Computed values

BPN2 in Pmn21
functional: HSE06
V/N: 9.1 Å³/atom

PtGeSe in Pmn2_1, no. 31
functional: r2SCAN+rVV10
V/N: 19.0 Å³/atom
observed: PtGeSe (Pca21): volume = 18.24 Å³/atom (diffraction)

Cu2AuVSe4 in P-42m, no. 111
functional: r²SCAN
V/N: 23.4 Å³/atom

Li2RuIn in F-43m, no. 216
functional: r²SCAN
V/N: 15.4 Å³/atom

BaAl2Ge2O8 in P-31c, no. 163
functional: r²SCAN
V/N: 12.9 Å³/atom
observed: BaAl2Ge2O8 (C2/c): volume = 15.11 Å³/atom (diffraction)

LiMg2Sn2 in I4/mmm
functional: GGA-PBE
V/N: 23.3 Å³/atom

Lu2RuCF2 in Immm, no. 71
functional: r2SCAN+rVV10
V/N: 13.9 Å³/atom

Mg2BiI in R-3m, no. 166
functional: r2SCAN+rVV10
V/N: 30.9 Å³/atom

Mg2Ti2CO3 in R-3m, no. 166
functional: GGA-PBEsol
V/N: 9.6 Å³/atom

Cs2BaF4 in I4/mmm
functional: r2SCAN+rVV10
V/N: 26.6 Å³/atom

Rb3Ga4AsBr12 in I23, no. 197
functional: r2SCAN+rVV10
V/N: 32.0 Å³/atom

LuY2Tc in Pnma
functional: r²SCAN
V/N: 26.2 Å³/atom

NiAs-type CoSb in P63/mmc
functional: r2SCAN+rVV10
V/N: 16.4 Å³/atom
observed: volume = 16.79 Å³/atom (diffraction)

Li3AlF6 in C2, no. 5
functional: r²SCAN
V/N: 9.8 Å³/atom

ZrMnSi in Pnma, no. 62
functional: GGA-PBE
V/N: 15.7 Å³/atom

TlCaF3 in Imma, no. 74
functional: r2SCAN+rVV10
V/N: 17.1 Å³/atom

BeB2Se4 in I-4, no. 82
functional: r²SCAN
V/N: 17.1 Å³/atom

LuBO3 in P6322
functional: r²SCAN
V/N: 11.4 Å³/atom
observed: LuBO3 (R-3c): volume = 11.31 Å³/atom (diffraction)

LiTl2ScCl6 in R-3, no. 148
functional: r²SCAN
V/N: 25.2 Å³/atom

CaH2 in P6_3/mmc, no. 194
functional: HSE06+D3
V/N: 12.2 Å³/atom
observed: CaH2 (Pnma): volume = 11.98 Å³/atom (diffraction)

Ba2HfZrO6 in P4/mmm, no. 123
functional: r²SCAN
V/N: 14.7 Å³/atom

LiVN2 in I-42d
functional: r2SCAN+rVV10
V/N: 11.1 Å³/atom

KLiZnO2 in I-4m2, no. 119
functional: r2SCAN+rVV10
V/N: 12.9 Å³/atom

ScCuSi in P6_3/mmc, no. 194
functional: r²SCAN
V/N: 15.9 Å³/atom